First-principles data

compound & symmetry & system & method & result & measured \\
\hline
Cs$_{2}$CdCl$_{3}$I & #107 & on the lattice of Cs2PbCl3I & r²SCAN & computed energy band gap 3.3 eV & - \\
Al$_{3}$N$_{2}$P & #157 & - & PBEsol & polycrystalline transverse sound velocity 5.059 km/s; Debye temperature from elastic wave velocities 708.9 K & - \\
NiTiAl2 & P3m1 & - & HSE12+SOC & mean density of states in a window of roughly ±0.2 eV centred on E$_{F}$ 0.373 states/eV per atom; mean Fermi speed 2.664 10⁵ m/s & - \\
VTa$_{2}$W$_{3}$ & #123 & on the lattice of TiTa2W3 & HSE06 & computed energy band gap 0.0 eV & - \\
stannite Cu$_{2}$CdSnS$_{4}$ & - & +2.4% uniaxial strain along [001], other dimensions held & PBE0 & computed energy band gap 1.8 eV & unstrained Cu2CdSnS4 (tetragonal, I-42m): band gap 1.4 eV \\
CuInSn & #166 & - & r2SCAN+SOC & E$_{form}$ 0.0 eV/atom & - \\
ordered Cs$_{0.5}$Rb$_{1.5}$Te$_{0.5}$Se$_{0.5}$ & #24 & - & B3PW91 & V/N 51 A^3/atom & - \\
TiAuIn & #216 & - & WC & E$_{form}$ -0.3 eV/atom & - \\
SrPbSb2O4Cl2 & Amm2 & - & r²SCAN & hole eff. mass (directional harmonic avg.) 3.298 mₑ & - \\
AlZr2Au3 & P4/mmm & - & PBEsol & V/N 18 A^3/atom & - \\
ordered In$_{0.5}$Ga$_{1.5}$O$_{3}$ & #148 & - & ωB97X & computed lowest direct bandgap 9.016 eV & In0.5Ga1.5O3 (alloy, monoclinic beta-Ga2O3 type (dominant), C2/m): band gap 4.55 eV (film) \\
FeCu$_{4}$S$_{4}$ & #121 & +3% uniaxial strain along [001] & LDA & total magnetic moment per atom 0.4 μB/atom & - \\